1. orthorhombic TaCaO₂N in Pmc2₁: RPBE volume per atom 13 A^3/atom
2. hexagonal Ti₂CS in P6₃/mmc: r²SCAN volume per atom 12 A^3/atom [measured: volume = 12.49 Å³/atom (diffraction)]